{"compound": "SrGaAs", "space_group": "P3m1", "method": "PET-OMAD-S (machine-learned potential)", "lowest optical phonon at the zone centre (negative if imaginary) [cm⁻¹]": 122.2, "mean lattice thermal conductivity at 300 K [W/(m K)]": 4.571, "lattice thermal conductivity across the c axis at 300 K [W/(m K)]": 4.714, "lattice thermal conductivity along the c axis at 300 K [W/(m K)]": 4.285, "mean lattice thermal conductivity at 300 K with a single isotope of each element [W/(m K)]": 4.582}
{"compound": "tetragonal ordered MgS0.4Te0.6", "space_group": "No. 119", "method": "rMS-RPBEl", "formation energy [eV/atom]": -1.09}
{"compound": "cubic Au2Sb", "space_group": "No. 225", "method": "r2SCAN meta-GGA", "formation energy [eV/atom]": 0.09}
{"compound": "AlAsO4", "space_group": "Cmcm", "method": "DFT (PBEsol)", "remark": "doubtful", "hole mass (harmonic mean over directions) [m_e]": 2.594}
{"compound": "tetragonal LiCd2GaS4", "space_group": "No. 121", "method": "HSE06 hybrid DFT", "calculated smallest direct gap [eV]": 3.057}
{"compound": "tetragonal GaMoO4F", "space_group": "No. 129", "method": "DFT (PBEsol)", "static dielectric constant": 9.4}
{"compound": "orthorhombic In2Ga3P4As", "space_group": "No. 44", "method": "PBEsol+D3(BJ)", "remark": "doubtful: it includes the strain energy of another functional's geometry", "formation energy [eV/atom]": -0.24}
{"compound": "trigonal SrAg2S2", "space_group": "No. 164", "method": "r2SCAN meta-GGA", "formation energy [eV/atom]": -1.06}
{"compound": "GaSeF", "space_group": "R3m", "system": "at 6 GPa", "method": "HSE06+D3", "remark": "without LO-TO splitting", "highest zone-center phonon [cm-1]": 632}
{"compound": "SrCaZnAs2", "space_group": "Cmc21", "system": "-0.8% biaxial strain in the (100) plane", "method": "DFT (PBEsol)", "volume [Å³/atom]": 24.0}
{"compound": "monoclinic BiNbO4", "space_group": "No. 5", "method": "HSE06+BSE", "median energy of the optical transitions [eV]": 6.131}
{"compound": "Y4AuZn2Al", "space_group": "R-3m", "method": "DFT (PBEsol)", "resistivity at 300 K [μΩ cm]": 60.6}
{"compound": "Cd3Hg3S4Se2", "space_group": "P3m1", "method": "TASK", "electron effective mass [m_e]": 0.11}
{"compound": "monoclinic Mg2Zn4S2Te3Se", "space_group": "No. 5", "method": "HISS", "calculated band gap [eV]": 2.55}
{"compound": "tetragonal AgCuAlGaTe4", "space_group": "No. 82", "method": "optB88-vdW", "formation energy [eV/atom]": -0.29}
{"compound": "La4SnSe2S", "space_group": "I4/mmm", "method": "DFT (PBEsol)", "elastic constant C33 [GPa]": 183.1, "elastic constant C44 [GPa]": 20.42, "highest zone-centre vibration of the computed cell [cm⁻¹]": 249.7, "energy of mixing from La4SnSe3 and La4SnS3 in the I4/mmm structure [meV/atom]": -0.366, "Poisson's ratio (Hill average)": 0.278, "longitudinal speed of sound in a polycrystal [km/s]": 4.315}
{"compound": "orthorhombic WSiC2", "space_group": "No. 31", "method": "MACE-MPA-0 (machine-learned potential)", "shear modulus (Hill average) [GPa]": 89.37, "Young's modulus (Hill average) [GPa]": 230.4, "Poisson's ratio (Hill average)": 0.289, "longitudinal speed of sound in a polycrystal [km/s]": 5.946, "transverse speed of sound in a polycrystal [km/s]": 3.238, "elastic Debye temperature [K]": 476.5}
{"compound": "BeZn4S2Se3", "space_group": "R3m", "method": "HSE06 hybrid DFT", "formation energy [eV/atom]": -0.88}
{"compound": "orthorhombic Ga3AlSb2As2", "space_group": "No. 38", "method": "MACE-MPA-0 (machine-learned potential)", "formation energy [eV/atom]": -0.25}
{"compound": "hexagonal NbO", "space_group": "No. 187", "method": "MS2", "density of states within about 0.2 eV of the Fermi level [states/eV per atom]": 0.494, "mean Fermi velocity [10⁵ m/s]": 6.321}
{"compound": "L12 Ni3Al", "experiment": "ordered moment 0.075 μB (cubic Cu3Au type (L1_2), for Ni, magnetisation)", "method": "r2SCAN+SOC", "density of states within about 0.2 eV of the Fermi level [states/eV per atom]": 0.588, "largest spin moment on one atom [μB]": 0.323, "largest orbital moment on one atom, in size [μB]": 0.020}
{"compound": "27R-SiC", "space_group": "No. 160", "system": "+1% strain applied along the [0001] axis", "experiment": "unstrained SiC (phase not stated): static permittivity 10 (at high frequency)", "method": "r2SCAN meta-GGA", "static dielectric constant": 10.0}
{"compound": "tetragonal BaMnGe", "space_group": "No. 129", "method": "WC", "magnetic moment [μB/atom]": 1.18}
{"compound": "orthorhombic La2GaTe", "space_group": "No. 63", "method": "HSE06 hybrid DFT", "remark": "without LO-TO splitting", "highest zone-center phonon [cm-1]": 160}